Calculated properties

[GGA-PBEsol] SrTi3O6 (P4/mmm): cell volume per atom = 11.4 Å³ per atom
[GGA-PBEsol] ScNi6AsP3 (P-6), same cell size and shape as ScRh6AsP3: density of states N(E) averaged over approximately E_F ± 0.4 eV = 0.708 states/eV per atom
[SevenNet-l3i5 (machine-learned potential)] CoF2 (P42/mnm), +0.8% biaxial strain in the (001) plane: cell volume per atom = 12.3 Å³ per atom [experimental value: unstrained CoF2 (P42/mnm): volume = 11.69 Å³/atom (diffraction)]
[GGA-PBEsol] Ti7NiSi8 (Pm), -2.25% (001) biaxial strain: calculated energy band gap = 0.00 eV
[LAK] MgZn2O3 (Cm), under uniaxial strain of +2% in the [010] direction: electron effective mass m* = 0.26 m_e
[GGA-PBEsol] YZnSi (P-62m): calculated density = 5.452 g/cm^3, mean nearest-neighbour distance = 2.695 Å, unit-cell edge length a = 6.903 Å, unit-cell parameter c = 4.038 Å, ⟨d⟩ from the Zn site to its 12 NNs = 2.951 Å
[HSE] SiO2 (C2/c), -1.5% biaxial strain in the (001) plane: calculated minimum direct band gap = 7.413 eV [experimental value: unstrained SiO2 (P42/mnm): optical gap = 8.75 eV (single crystal, 290 K, optical absorption threshold)]
[PET-OMat-S (machine-learned potential)] Fe2Pt3Ni3 (P4mm): E_form = -0.15 eV/atom